When the (100) surface of Ag₃PS₄ (Pmn2₁) (d_slab = 3.8 Å) is calculated with PBE0@PBE, the computed bandgap is 3.48 eV. In the lab, bulk Ag3PS4 (Pmn21) shows a band gap of 2.43 eV (powder, diffuse reflectance).
When the (101̄0) surface of hexagonal GaP (d_slab = 6.6 Å) is calculated with HSE06@PBE, the computed bandgap is 2.11 eV. As measured, GaP (P63mc) has a band gap of 2.19 eV (nanostructure, film, 10 K, photoluminescence excitation).
We ran DFT (r2SCAN) on zinc-blende CdSe (F-43m) and found that its computed bandgap is 1.02 eV. When it is measured, the band gap is 1.7 eV (sphalerite, 300 K, direct).
When Na₂AgIn₃S₆ (C2/m) is calculated with B3LYP, the computed bandgap is 2.16 eV.